Simulation summary

Task: estimate the vdW-DF3-opt2 result for Pt3Al in Pm-3m (-0.8% biaxial strain in the (110) plane).
Answer: volume per atom 15 Å³ per atom

Task: estimate the GGA-PBEsol result for ordered Cd0.5Hg0.5S0.5Se0.5 in Ima2.
Answer: volume per atom 27 Å³ per atom

Task: estimate the r2SCAN meta-GGA result for K3TeO3F3 in R3 (+3% biaxial strain parallel to (0001)).
Answer: theoretical smallest direct gap 3.388 eV

Task: estimate the HSE06 hybrid DFT result for MgGeSbAs in Ama2 (C2 order with 58% unlike pairs).
Answer: theoretical bandgap 0.0 eV

Task: estimate the WC result for YCa3 in Cmmm (under 4 GPa pressure).
Answer: density of states N(E) averaged over approximately EF ± 0.2 eV 1.595 states/eV per atom and average Fermi velocity 1.542 10⁵ m/s

Q: What does DD-r2SCANH give for GaSbO4 in Pnc2?
A: The theoretical smallest direct gap is 3.999 eV.

Task: estimate the GGA-PBEsol result for PdFe5 in P-3m1.
Answer: density 8.827 g/cm3, mean NN distance 2.500 Å, lattice constant a 2.623 Å, lattice parameter c 12.18 Å and mean bond length between the Fe site and its 12 nearest neighbours 2.567 Å

Task: estimate the MACE-MPA-0 (machine-learned potential) result for InB4NP4 in R3m.
Answer: volume per atom 13 Å³ per atom

Q: What does GGA-PBEsol give for MoV3C4 in I4/mmm?
A: The density of states N(E) averaged over approximately EF ± 0.4 eV is 0.561 states/eV per atom, the maximum phonon frequency at Γ (simulation cell) is 721.6 cm-1 and the total-energy difference E − E(ordered P4/mmm) is -7.109 meV atom⁻¹.

Q: What does HSE06 hybrid DFT give for Ni7LaO12 in Im-3?
A: The net spin moment is 0.3 μB per atom.

Q: What does r2SCAN+D3(BJ) give for PtMo3S7Te in Pm (under uniaxial strain of -1.2% in the [100] direction) (remark: doubtful: the average over energy may be far from the value at the Fermi level itself, and can even change the other way)?
A: The density of states N(E) averaged over approximately EF ± 0.4 eV is 0.135 states/eV per atom.

Task: estimate the GGA-PBEsol result for Li3NbO4 in P2/c.
Answer: ΔHf -2.5 eV atom⁻¹

Q: What does PBEsol+D3(BJ) give for AlAg2NaF6 in Fm-3m (remark: doubtful)?
A: The hole effective mass mh* harmonically averaged over directions is 3.589 m₀.

Q: What does r2SCAN+rVV10 give for BiS2 in C2/m?
A: The hole effective mass mh* harmonically averaged over directions is 0.319 m₀.

Task: estimate the GGA-PBEsol result for TiIn2F6 in P-3m1.
Answer: volume per atom 16 Å³ per atom

Q: What does HSE06 hybrid DFT give for BiScPb2O6 in R-3?
A: The me* is 0.54 m₀.

Task: estimate the LDA (VWN) result for CdIn8 in I4/mmm (remark: doubtful).
Answer: density of states N(E) averaged over approximately EF ± 0.2 eV 0.414 states/eV per atom

Q: What does r2SCAN meta-GGA give for Zr5Te4 in I4/m?
A: The density of states N(E) averaged over approximately EF ± 0.2 eV is 0.584 states/eV per atom.

Q: What does HISS give for Cs2SiF6 in Fm-3m?
A: The theoretical bandgap is 10.5 eV.

Task: estimate the PET-OMat-S (machine-learned potential) result for Ni2PdCu3Fe6 in P4/mmm (-2.25% biaxial strain parallel to (001)).
Answer: volume per atom 12 Å³ per atom

Q: What does DFT-LDA give for NbRb3Te4 in I-43m?
A: The theoretical smallest direct gap is 1.080 eV.

Q: What does HSE06+D3 give for C3H12GaN in R3m (under 2 GPa pressure)?
A: The volume per atom is 8 Å³ per atom.
As measured, C3H12GaN (R3m) at ambient pressure has a volume of 9.78 Å³/atom (150 K, diffraction).

Q: What does Stillinger-Weber (force field) give for ordered Cd0.75Hg0.25Te in Pc?
A: The total-energy difference E − E(ordered I-42m) is 0.006 meV atom⁻¹.

Q: What does r2SCAN meta-GGA give for ULi6O6 in R-3m (under uniaxial strain of +3% in the [1-100] direction)?
A: The mean lateral strain ε_lat is -0.855 %.

Q: What does SevenNet-l3i5 (machine-learned potential) give for Ti3MoSi4 in Pm?
A: The incompressibility is 177 GPa.

Q: What does PET-OMAD-S (machine-learned potential) give for Al2B5N4P3 in Imm2?
A: The G_VRH is 107.0 GPa, the Hill-averaged Young's modulus is 271.2 GPa, the ν (Hill average) is 0.267, the empirical Vickers hardness estimate is 16.16 GPa, the vL (polycrystal) is 10.27 km s⁻¹ and the transverse wave speed cT in a polycrystalline solid is 5.792 km s⁻¹.

Task: estimate the GGA-PBEsol result for CrNiSb2 in P63/mmc (remark: not the ground state; without LO-TO splitting).
Answer: highest phonon wavenumber at q = 0 (without LO–TO splitting) 229 cm-1

Task: estimate the r2SCAN meta-GGA result for Y3CuO6 in P-1.
Answer: ΘD (elastic) 500.4 K

Task: estimate the LAK result for CsKO2 in C2/c.
Answer: theoretical bandgap 2.4 eV

Task: estimate the HSE12 result for ordered GeSe0.25Te0.75 in Cm (-2.4% biaxial strain parallel to (001)).
Answer: theoretical bandgap 0.7 eV

Task: estimate the rSCAN result for ordered Cd0.6Zn0.4Te0.8Se0.2 in Cm (under 6 GPa pressure).
Answer: theoretical smallest direct gap 1.409 eV

Q: What does GGA-PBEsol give for Tl2TeCl4I2 in I4/m?
A: The density is 5.411 g/cm3, the mean NN distance is 2.800 Å, the lattice constant a is 7.202 Å, the lattice parameter c is 11.03 Å and the mean bond length between the Tl site and its 12 nearest neighbours is 3.729 Å.